Calculated properties

Task: estimate the GAM result for Hf₄N in Cmce.
Answer: computed band-gap energy 0.0 eV

Q: What does DFT-PBEsol give for FeInPb in Ima2?
A: The DOS near E_F (about ±0.2 eV) is 0.868 states/eV per atom, the near-E_F spin polarization is -49.59 % and the largest on-site spin moment is 2.189 μ_B.

Task: estimate the r2SCAN+D3(BJ)-ATM result for SbO₂IF₈ in P2₁/c (under an applied pressure of 2 GPa).
Answer: cell volume per atom 13 A^3/atom
Experiment gives SbO2IF8 (P21/c) at ambient pressure a volume of 14.60 Å³/atom (diffraction).

Task: estimate the DFT-HSE06 result for FeBi₂F₈ in C2/m (+0.5% isotropic strain within the (001) plane).
Answer: computed band-gap energy 3.2 eV

Q: What does rVV10 give for C₁₈H₁₆N₂O₄ in P1̄ (under an applied pressure of 1.5 GPa)?
A: The cell volume per atom is 9 A^3/atom.
Measurements on C18H16N2O4 (P-1) at ambient pressure find a volume of 9.92 Å³/atom (293 K, diffraction).

Q: What does DFT-PBEsol give for Co₂Pt₂Ni in Imm2 (-2.25% isotropic strain within the (001) plane)?
A: The computed band-gap energy is 0.0 eV.

Task: estimate the DFT (LDA) result for FeIr₃ in Pm3̄m (lattice fixed to that of UIr₃).
Answer: Θ_D (elastic) 314.9 K

Task: estimate the mBEEF result for CdHgS₂ in R3m ((101̄0) in-plane biaxial strain of +1.5%, no out-of-plane cell relaxation).
Answer: computed band-gap energy 0.6 eV